Simulation summary

At the HSE06@PBE level, GeO6Si2 (space group C222) shows a computed energy band gap of 6.60 eV.

At the PBEsol level, Cu2O5Zn3 (space group R3m) shows a formation energy from the elements of -1.06 eV per atom.

According to rVV10, B2GaN3 (space group R32) (lattice parameters set to AlB2N3 values) (remark: doubtful: the gap is so narrow that the bands may be crossed or inverted) has a computed energy band gap of 0.07 eV.

At the LDA level, SeTeZn2 (space group Pmn21) (Pm-type order, 50% pairs of dissimilar atoms) shows an energy relative to the ordered P3m1 structure of -8.092 meV per atom.

According to PBE, AlN2Sc (space group R-3m) (+3.6% biaxial strain parallel to (10-10)) has a unit cell dimension a of 3.037 Å, a c lattice constant of 30.86 Å, a mass per unit volume of 3.941 g/cc, a nearest-neighbor distance averaged over all atoms of 2.107 Å, a smallest first-neighbour distance of aluminum of 2.044 Å and a distance from Al to its farthest first-shell neighbor of 2.200 Å.

According to revPBE, rutile O2Sn (space group P42/mnm) (-1.5% uniaxial deformation along [001]) (remark: doubtful: the gap is so narrow that the bands may be crossed or inverted) has a computed energy band gap of 0.14 eV. As measured, unstrained O2Sn (P42/mnm) has a band gap of 3.6 eV (300 K, optical).

At the r2SCAN level, FePtNi (space group I4mm) shows an average band velocity magnitude at EF of 3.484 10⁵ m/s and a maximum site-projected spin moment of 3.255 Bohr magnetons.

At the PBEsol level, MoPtSi4Ti2 (space group Pm) (P = 8 GPa) shows a unit cell dimension a of 4.679 Å, a unit-cell parameter b of 3.611 Å, a c lattice constant of 6.684 Å, a mass per unit volume of 7.413 g/cc, a nearest-neighbor distance averaged over all atoms of 2.446 Å and a smallest first-neighbour distance of silicon of 2.406 Å.

At the PBE level, anatase O2Ti (+2.4% (001) biaxial strain, out-of-plane dimension fixed) shows an elastic strain energy of 17.34 meV per atom and an average in-plane stress (tensile positive) of 9.675 GPa.

According to PBEsol, α-N4Si3 (-2.4% (0001) biaxial strain, out-of-plane dimension fixed) (remark: without LO-TO splitting) has a highest optical phonon frequency at Γ of 1069 1/cm. Experimentally, unstrained N4Si3 (P31c) has a highest zone-centre phonon of 1034 cm⁻¹ (powder, Raman spectroscopy at room temperature).

At the PBE level, In6N8SiZn (space group P3m1) shows a mean atomic volume of 14.5 Å³ per atom.

According to PBEsol, C15 CeMg2 (space group Fd-3m) has an average DOS within approximately ±0.2 eV of the Fermi level of 2.843 states/eV per atom, a DOS spin polarization near EF of 65.73 % and a maximum site-projected spin moment of 0.865 Bohr magnetons.